Ba2RuHgN in P4/mmm by LDA -> cell volume per atom 24.0 Å^3/atom
Lu1 Ni3 Si2 in P6/mmm, +1.5% biaxial strain in the (0001) plane by PET-OMAD-S (machine-learned potential) -> cell volume per atom 13.5 Å^3/atom
Fe1 Mn1 Ni3 Pd3 in C2/m by r²SCAN -> cell volume per atom 12.9 Å^3/atom
Be2 Cd1 Hg1 Se4 in I-42m by HSEsol -> cell volume per atom 21.9 Å^3/atom
TiNb3O8 in P-3m1 by r2SCAN+D3(BJ) -> cell volume per atom 12.4 Å^3/atom
Ag4 Cu1 In3 in P3m1 by GGA-PBEsol -> cell volume per atom 18.4 Å^3/atom
ZrPt4Au4 in I4/mmm by EAM (force field) -> cell volume per atom 17.0 Å^3/atom
Cl2 F1 La1 in R3m, at 2 GPa by MACE-MPA-0+D3(BJ) (machine-learned potential) -> cell volume per atom 22.0 Å^3/atom
InAu2Bi in Amm2 by r²SCAN -> cell volume per atom 24.1 Å^3/atom
Al1 Ga2 P1 Sb2 in Imm2 by SCAN+rVV10 -> cell volume per atom 25.5 Å^3/atom
F1 I5 Zr2 in Amm2 by LDA -> cell volume per atom 34.5 Å^3/atom
octafluoronaphthalene (C10F8) by r2SCAN+D4 -> cell volume per atom 12.0 Å^3/atom [expt.: volume = 11.76 Å³/atom (100 K, diffraction)]
Cl6 Mo1 in P-31m, at 0.5 GPa by rev-vdW-DF2 -> cell volume per atom 23.6 Å^3/atom
In2 S1 Se2 in Cc by PET-OMat-S (machine-learned potential) -> cell volume per atom 30.4 Å^3/atom
Sn3CdS4 in Pm-3m, -1.6% biaxial strain in the (001) plane by r²SCAN -> cell volume per atom 22.8 Å^3/atom
Nb3 Sn1 Te6 in P6322 by BEEF-vdW -> cell volume per atom 30.0 Å^3/atom